Simulation summary

Q: What does DFT (r2SCAN) give for Au$_{2}$SrO$_{4}$ (space group I4$_{1}$/a)?
A: The heat of formation is -1.25 eV/atom.

Q: What does DFT (r2SCAN) give for the (1 1 2) CuNi$_{3}$ surface (space group I4/mmm) (slab: large)?
A: The hydrogen adsorption energy calculated with the r²SCAN functional is -0.59 eV, the r²SCAN adsorption energy of CH$_{3}$ is 0.34 eV and the r2SCAN adsorption energy of H relative to that of CH$_{3}$ is -0.93 eV.

Q: What does r²SCAN+rVV10 give for Cs$_{6}$SeCl$_{4}$ (space group R$\bar{3}$c)?
A: The heat of formation is -1.94 eV/atom.

Q: What does hybrid DFT (HSE06) give for ZrCd$_{7}$Ag$_{16}$Si$_{8}$O$_{32}$ (space group P1)?
A: The calculated E$_{gap}$ is 0.00 eV.

Task: estimate the the study of a defect (r²SCAN, against HSE06's band edges, with one trapped carrier's self-interaction removed) result for Li$_{\mathrm{i}}$ in Ti$_{7}$Zr$_{5}$O$_{24}$ (space group Pc).
Answer: defect formation energy E$_{f}$ (E$_{F}$ at midgap, most favorable chemical potentials) -0.55 eV and interstitial formation energy at mid-gap (elemental reference) -2.30 eV

Q: What does DFT (r2SCAN) give for the (11-20) surface of MgInGaO4 (space group R3m)?
A: The surface energy γ is 1.35 J/m².

Q: What does DFT (r2SCAN) give for the (0001) OsTa$_{4}$ surface (space group R$\bar{3}$m)?
A: The surface energy γ is 2.96 J/m².

Q: What does DFT (r2SCAN) give for the (10$\bar{1}$7) Sc$_{4}$TeS$_{2}$ surface (space group R$\bar{3}$m)?
A: The surface energy γ is 0.65 J/m².

Task: estimate the r²SCAN+rVV10 result for B$_{6}$O (space group R$\bar{3}$m).
Answer: mean atomic volume 7.3 Å³/atom
Experimentally, it has a volume of 7.34 Å³/atom (diffraction).

Q: What does DFT (r2SCAN) give for Gd$_{3}$La (space group P6$_{3}$/mmc)?
A: The modulus of rigidity (G) is 21 GPa and the Young's modulus is 53 GPa.

Task: estimate the DFT (r2SCAN) result for Nb$_{3}$PN (space group Cmcm).
Answer: bulk elastic modulus 249 GPa

Task: estimate the DFT (r2SCAN) result for MoTiSi (space group Pnma).
Answer: heat of formation -0.66 eV/atom

Task: estimate the DFT (r2SCAN) result for MnSrSbF (space group P4/nmm).
Answer: largest atom-resolved magnetic moment 4.12 Bohr magnetons, μ_0M_s 0.00 T and energy by which FM order is favored over the best competing order -347 meV per magnetic atom

Task: estimate the r²SCAN+rVV10 result for the (11$\bar{2}$0) face of greenockite (CdS).
Answer: surface energy γ 0.55 J/m²

Q: What does r²SCAN+rVV10 give for a neutral N vacancy in Mg2SnGeN4 (space group Pmn21)?
A: The change in total supercell magnetisation on introducing a vacancy is 1 Bohr magnetons.

Task: estimate the DFT-PBEsol result for rock-salt LuTe (space group Fm-3m).
Answer: mean atomic volume 26.3 Å³/atom
Measurements on it find a volume of 26.48 Å³/atom (diffraction).